Simulation summary

| compound | symmetry | case | method | remark | result | lab value |
|---|---|---|---|---|---|---|
| ordered Mg2Ge0.5Si0.5O4 | P3m1, trigonal | uniaxial strain ∥ [0001]: +1.6%, transverse dimensions constant | GLLB-SC | - | computed band gap 7.10 eV | - |
| CdHgZnTe3 | P3m1, trigonal | ε_[11-20] = +0.8%, uniaxial | GGA-PBE | - | volume 34.3 Å³ per atom | - |
| tetragonal InTe | I4/mcm | at 6 GPa | GGA-PBE | - | computed band gap 0.00 eV | InTe (I4/mcm) at ambient pressure: band gap 0.22 eV (polycrystal, optical absorption) |
| ordered Hf0.5Zr0.5MoN2 | Pmm2, orthorhombic | Pmm2 configuration, 46% heteroatomic pairs | GGA-PBEsol | - | lattice constant a 2.978 Å; lattice constant b 5.536 Å; lattice constant c 5.157 Å; density 10.11 g/cm³; mean distance to the nearest neighbour 2.172 Å | - |
| ordered LiCa2Zn0.5Cd0.5 | R-3m, rhombohedral | (0001) plane strained biaxially by +1.5% | GGA-PBEsol | - | lattice constant a 5.411 Å; lattice constant c 25.92 Å; density 2.667 g/cm³; mean distance to the nearest neighbour 3.223 Å; shortest distance from Ca to its first shell of neighbours 3.165 Å; longest distance from Ca to its first shell of neighbours 3.792 Å | - |
| ordered BaHf0.5Zr0.5O3 | P4/mmm, tetragonal | - | GGA-PBEsol | without LO-TO splitting | highest zone-center phonon frequency 734 cm⁻¹ | - |
| B2NP | P-6m2 | - | vdW-DF-C09 | - | shear modulus (Hill average) 54.36 GPa; Young's modulus (Hill average) 139.3 GPa; elastic constant C11 451.8 GPa; elastic constant C12 236.2 GPa; elastic constant C13 0.29 GPa; elastic constant C33 61.20 GPa | - |
| BiSbSeTe2 | - | freestanding sheet, both in-plane lattice constants changed by -1% | PET-OMAD-S (machine-learned potential) | - | lowest optical phonon at the zone centre (negative if imaginary) 38.05 cm⁻¹ | - |
| TiNb3Ru8Al4 | R-3m, rhombohedral | (0001) plane strained biaxially by +2.4% | MS2 | - | volume 14.8 Å³ per atom | - |
| TiO2 | P3121, trigonal | - | Buckingham (force field) | - | volume 21.4 Å³ per atom | TiO2 (P42/mnm): volume 10.38 Å³/atom (diffraction) |
| CaCdHg6S8 | P-42m, tetragonal | - | GGA-PBEsol | - | computed smallest direct gap 0.369 eV | - |
| AgGaAsCl | I212121, orthorhombic | - | MACE-MPA-0 (machine-learned potential) | - | volume 27.3 Å³ per atom | - |